{"formula": "Bi3InTe6", "sg": "Cmc21", "case": "(110) surface, 9.6 Å film", "xc": "SCAN+rVV10", "theoretical minimum direct band gap [eV]": 1.055}
{"formula": "KCaSbI6", "sg": "P312", "case": "(11-20) surface, 3.9 Å film", "xc": "hybrid DFT (HSE06)", "theoretical minimum direct band gap [eV]": 2.500}
{"formula": "CaAg2SiSe4", "sg": "I222", "xc": "HISS", "theoretical minimum direct band gap [eV]": 1.764}
{"formula": "Zn2SnSiAs4", "sg": "I-42m", "case": "(100) surface, 5.7 Å film", "xc": "DFT (r2SCAN)", "theoretical minimum direct band gap [eV]": 0.585}
{"formula": "KTaN2", "sg": "I-42d", "experimental value": "KTaN2 (Pbca): band gap 2.5 eV (powder, diffuse reflectance)", "xc": "sX-LDA", "theoretical minimum direct band gap [eV]": 3.087, "direction-averaged hole mass mh (harmonic mean) [m0]": 0.901}
{"formula": "SrAuSbTe3", "sg": "P2_1/m", "xc": "hybrid DFT (HSE06)", "theoretical minimum direct band gap [eV]": 0.847}
{"formula": "SrPb2F6", "sg": "Immm", "case": "(100) surface, 8.3 Å thick", "xc": "r²SCAN+rVV10", "theoretical minimum direct band gap [eV]": 5.148}
{"formula": "inverse perovskite Ba3GeO", "sg": "Pnma", "case": "(100) surface, 11.3 Å thick", "experimental value": "Ba3GeO (Pnma): optical gap 0.58 eV (at an unstated temperature, by diffuse reflectance, on a polycrystal)", "xc": "hybrid DFT (HSE06)", "theoretical minimum direct band gap [eV]": 0.213}